AlGaAs2 [Pmn21] was studied in LDA, where its volume equals 22 Å³/atom. WGeSi [#12] was studied in PBEsol, where its volume equals 14 Å³/atom. ordered Sr₀.₅Ca₀.₅H₂ [#31] was studied in PBE, where its volume equals 13 Å³/atom. Cs2CuBiF6 [P4/mmm] was studied in SevenNet-0 (machine-learned potential), where its volume equals 21 Å³/atom. CdZnTe2 [P-4m2] was studied in PBEsol, where its volume equals 31 Å³/atom. CsCl-type CsBr [Pm-3m] was studied in PW91, where its volume equals 42 Å³/atom. Si₃GeSn₂ [#8] was studied in LAK, where its volume equals 26 Å³/atom. Within revPBE, cubic Pt₃Al is found to have a volume of 15 Å³/atom. Within optB86b-vdW, phosphorus [#64] is found to have a volume of 19 Å³/atom. In experiments on P (Cmce), the volume is 19.03 Å³/atom (293 K, diffraction). LiBaGaP2 [I-4m2] was studied in PBEsol, where its volume equals 20 Å³/atom. Within PBE+D3(BJ), ordered Hf₀.₇₅Zr₀.₂₅S₁.₅Se₀.₅ [#8] ((100)-plane biaxial strain: -2.4%) is found to have a volume of 21 Å³/atom. GeSSe [#156] was studied in PET-OMat-S+D3(BJ) (machine-learned potential), where its volume equals 21 Å³/atom. Within PBEsol, NbWSi4 [Amm2] is found to have a volume of 14 Å³/atom. SrPbSiGeO₆ [#47] ((001)-plane biaxial strain: -1.5%) was studied in PBEsol, where its volume equals 10 Å³/atom. Within GFN1-xTB (tight binding), ordered Al₀.₂₅Ga₀.₇₅P₀.₇₅As₀.₂₅ [#8] is found to have a volume of 22 Å³/atom. Within PET-OMAD-S+D3(BJ) (machine-learned potential), InTe [P63/mmc] (-2.4% biaxial strain in the (0001) plane) is found to have a volume of 32 Å³/atom. Experiment gives unstrained InTe (Fm-3m) a volume of 29.22 Å³/atom (diffraction). Within PET-OMat-S (machine-learned potential), AgSbS2 [R3m] is found to have a volume of 24 Å³/atom. Experimentally, AgSbS2 (C2/c) has a volume of 23.17 Å³/atom (diffraction). Sb2Ni2Ga2O9 [Pbam] was studied in PBE+U, where its volume equals 14 Å³/atom. zirconium monophosphide [#225] (at p = 2.5 GPa) was studied in PET-OMAD-S (machine-learned potential), where its volume equals 18 Å³/atom. As measured, ZrP (Fm-3m) at ambient pressure has a volume of 18.30 Å³/atom (diffraction). orthorhombic lithium magnesium nitride ((100)-plane biaxial strain: -1.5%) was studied in PBEsol, where its volume equals 10 Å³/atom. Co₂AlPb₂ [#164] ((0001)-plane biaxial strain: +2%) was studied in PBE, where its volume equals 20 Å³/atom. cubic tungsten trioxide was studied in LDA, where its volume equals 14 Å³/atom. Experimentally, WO3 (P21/c) has a volume of 13.24 Å³/atom (diffraction). Within PBE, Pb2HfTiO6 [P4mm] is found to have a volume of 14 Å³/atom. Within LDA, In₅AlPSb₅ [#8] (uniaxial [100] strain of -1%) is found to have a volume of 31 Å³/atom. Within PET-MAD-S 1.6 (machine-learned potential), ordered Ge₀.₅Si₂.₅N₄ [#82] (uniaxial [110] strain of -2%) is found to have a volume of 10 Å³/atom. Within PBE+rVV10L, ordered PdSi₀.₂₅Ge₀.₇₅ [#107] (uniaxial [100] strain of -1.6%) is found to have a volume of 15 Å³/atom. Within r2SCAN, KInP₂S₇ [#5] ((001)-plane biaxial strain: -2.25%) is found to have a volume of 25 Å³/atom. In the lab, unstrained KInP2S7 (C2) shows a volume of 24.74 Å³/atom (diffraction). Within PBEsol, Au₂BiScO₄ [#164] ((0001)-plane biaxial strain: +0.75%) is found to have a volume of 16 Å³/atom. ordered In₀.₅Al₀.₅S₀.₇₅Se₀.₂₅ [#6] ((010)-plane biaxial strain: +0.75%) was studied in PBEsol, where its volume equals 22 Å³/atom. Within AM05, CoAl₃ [#221] (uniaxial [111] strain of +3%) is found to have a volume of 13 Å³/atom. Within PBEsol, IGZO [#160] ((0001)-plane biaxial strain: -1%) is found to have a volume of 12 Å³/atom. α-tantalum was studied in PBEsol, where its volume equals 18 Å³/atom. Experimentally, it has a volume of 18.01 Å³/atom (diffraction).